Calculated properties

According to PET-OMat-S (machine-learned potential), AgInSe2 (P4/mmm) has a volume of 23.0 Å³/atom. When AgInSe2 (I-42d) is measured, the volume is 27.00 Å³/atom (diffraction).
At the PBE+D3(BJ) level, W4Se5S3 (Cm) (-3.6% biaxial strain in the (100) plane) shows a strain-induced change in total energy of 42.60 meV atom⁻¹ and an average in-plane normal stress (+ tensile, − compressive) of -10.64 GPa.
At the PBE+D3(BJ) level, 2H-SnS2 (P-3m1) (+2.4% biaxial strain in the (0001) plane, other dimensions held) shows a calculated E_g^dir of 1.257 eV. In the lab, unstrained SnS2 (CdI2 type, P-3m1) shows a smallest direct gap of 2.88 eV (single crystal, forbidden direct transitions, optical absorption).
At the GGA-PBE level, Ba2TiVS6 (P-3m1) (biaxially strained by +1% in the (0001) plane) shows a magnetic moment per atom of 0.02 μ_B/atom.
At the HSE level, SnGe2O6 (C222) shows a calculated band gap of 4.39 eV.
According to GGA-PBEsol, L12 Ni3Fe (Pm-3m) (at 5 GPa) has a cell length a of 3.462 Å, a density of 9.280 g cm⁻³, a mean nearest-neighbour distance of 2.448 Å, a minimum distance from Ni to its nearest neighbors of 2.448 Å, a longest Ni–X distance (X = first-shell neighbor) of 2.448 Å and a relative volume variation of -2.096 %. When Ni3Fe (Pm-3m) at ambient pressure is measured, a = 3.545 Å (295 K).
According to GFN1-xTB (tight binding), CuPt-ordered GaAlAs2 (R3m) (biaxially strained by +1.2% in the (0001) plane) has a volume of 23.2 Å³/atom.
According to PET-OMAD-S (machine-learned potential), GeSi2O6 (C2) (+1% axial strain in the [001] direction) has a volume of 13.2 Å³/atom.
At the GGA-PBE level, CdGa2Te4 (I-4) (constrained to the CdIn2Te4 lattice) shows a lowest optical-branch frequency at the BZ center (negative for an imaginary mode) of 49.00 cm^-1.
At the MACE-MPA-0+D3(BJ) (machine-learned potential) level, LaHfNO2 (Pmma) shows a volume of 13.9 Å³/atom.
At the GGA-PBEsol level, Ni6GeSi (P4/mmm) (biaxially strained by -1.2% in the (001) plane) shows a cell length a of 3.452 Å, a lattice parameter c of 7.077 Å, a density of 8.918 g cm⁻³, a mean nearest-neighbour distance of 2.440 Å, a minimum distance from Ge to its nearest neighbors of 2.441 Å and a longest Ge–X distance (X = first-shell neighbor) of 2.503 Å.
At the GGA-PBEsol level, Pb2TiSnO6 (P4/mmm) (pressure: 5 GPa) (remark: doubtful) shows a m_e* of 0.69 m_e.
According to GGA-PBEsol, BaSr3F8 (R-3m) (biaxially strained by +1% in the (0001) plane) has a volume of 17.1 Å³/atom.
According to GGA-PBEsol, SnSi3 (P-4m2) has an elastic tensor component C44 of 55.52 GPa.
At the GGA-PBE level, Ru5Rh (Pmm2) (biaxially strained by +1% in the (001) plane) shows a density of electronic states g(E) within roughly 0.4 eV on either side of the Fermi level of 0.949 states/eV per atom, a strain-induced change in total energy of 5.473 meV atom⁻¹ and an average in-plane normal stress (+ tensile, − compressive) of 6.159 GPa.
According to PBE+D3(BJ), SnPt2Se6 (P-3m1) (-1.6% axial strain in the [1-100] direction) has a calculated band gap of 0.00 eV.
According to RPBE, Ti4Ir7Co (C2/m) (on the lattice of Sc4Ir7Co) has a density of electronic states g(E) within roughly 0.4 eV on either side of the Fermi level of 1.331 states/eV per atom.
According to vdW-DF-C09, WP2 (C2/m) (remark: doubtful: it includes the strain energy of another functional's geometry) has a ΔE_f of -0.42 eV atom⁻¹.
According to GGA-PBEsol, GeSnS4 (I-4) has a volume of 25.5 Å³/atom.
At the MS2 level, a sheet of As (+1% biaxial strain in its plane) (remark: doubtful: it relaxed to a cell whose proportions differ from the given one's by over 8%) shows an electron affinity χ of 3.68 eV.
At the r²SCAN level, YScAlN3 (Cm) shows a volume of 11.5 Å³/atom.
According to PET-OMAD-S (machine-learned potential), C15 ScAl2 (Fd-3m) has a volume of 17.8 Å³/atom.
At the LDA level, simple cubic Bi (Pm-3m) shows a bulk modulus B of 55 GPa. Experimentally, Bi (R-3m) has a bulk modulus of 31.5 GPa (300 K).
At the r²SCAN level, Ru3CN2 (Amm2) shows a density of 8.894 g cm⁻³, a mean nearest-neighbour distance of 1.963 Å, a cell length a of 2.730 Å, a cell length b of 9.700 Å, a lattice parameter c of 4.841 Å and an average distance from the Ru site to its first coordination shell of 2.110 Å.
At the r²SCAN level, GeSnC (P3m1) shows a density of 5.365 g cm⁻³, a mean nearest-neighbour distance of 2.214 Å, a cell length a of 3.937 Å, a lattice parameter c of 9.375 Å and an average distance from the Sn site to its first coordination shell of 2.493 Å.
According to LDA, IrO2 (Pa-3) has a volume of 9.4 Å³/atom. Experiment gives IrO2 (P42/mnm) a volume of 10.68 Å³/atom (diffraction).
At the PBE+D3(BJ) level, Sb2CO5 (Imm2) shows a volume of 13.0 Å³/atom.
According to GGA-PBE, α-NiS (P63/mmc) (constrained to the NiAs lattice) has a magnetic moment per atom of 0.00 μ_B/atom.
At the CHGNet 0.3.0 (machine-learned potential) level, 4H-Ge (biaxially strained by +4.5% in the (0001) plane) shows a volume of 24.2 Å³/atom. In experiments on unstrained Ge (Fd-3m), the volume is 22.64 Å³/atom (298 K, diffraction).
At the HSEsol level, PbBiO2Cl (Cmcm) shows a calculated band gap of 2.87 eV. As measured, it has an optical gap of 2.45 eV (at an unstated temperature, by diffuse reflectance, on a powder).
At the HSE06@PBE level, ZnS (P3m1) shows a calculated E_g^dir of 3.325 eV. Measurements on ZnS (F-43m) find a band gap of 3.7 eV (295 K, optical transmission).
At the HSE06@PBE level, an isolated sheet of In3GaSe4 (under an in-plane biaxial strain of +4%) shows an ionization potential of 6.15 eV.